Computed values

Task: estimate the PBE result for HfLu (P-6m2, hexagonal) (same cell size and shape as HfZr).
Answer: lowest zone-center optical phonon frequency (negative if imaginary) 73.56 1/cm

Task: estimate the PBE result for Be2RuPt (P4/mmm) (at 4 GPa) (remark: doubtful).
Answer: lowest zone-center optical phonon frequency (negative if imaginary) 218.8 1/cm

Q: What does MACE-MPA-0+D3(BJ) (machine-learned potential) give for Al$_2$Ga$_2$PSb$_3$ (Pm, monoclinic) (biaxial ε$_∥$ = +2.25%, (001) plane)?
A: The lowest zone-center optical phonon frequency (negative if imaginary) is 51.54 1/cm.

Task: estimate the PBEsol result for wurtzite AlAs (P6$_3$mc, hexagonal).
Answer: lowest zone-center optical phonon frequency (negative if imaginary) 66.76 1/cm

Q: What does PBEsol give for GaAlN2 (P-4m2)?
A: The lowest zone-center optical phonon frequency (negative if imaginary) is 161.0 1/cm, the mean clamped-ion dielectric constant is 5.190, the mean long-wavelength refractive index is 2.278 and the signed birefringence (n$_ε$ − n$_ω$) is -0.004.
Measurements on Al0.5Ga0.5N (alloy, P63mc) find an electronic permittivity of 4.4 (film, in the basal plane, infrared ellipsometry).

Q: What does PBEsol give for Al$_2$CoNi (P4/mmm, tetragonal) (at 3 GPa)?
A: The lowest zone-center optical phonon frequency (negative if imaginary) is 192.9 1/cm.

Task: estimate the LDA result for Ba2BiTaO6 (I4/m) (-1.2% uniaxial strain along [001]).
Answer: lowest zone-center optical phonon frequency (negative if imaginary) -63.52 1/cm

Q: What does MACE-MPA-0 (machine-learned potential) give for C$_7$Nb$_5$Ta$_2$ (C2/m, monoclinic)?
A: The lowest zone-center optical phonon frequency (negative if imaginary) is 94.56 1/cm.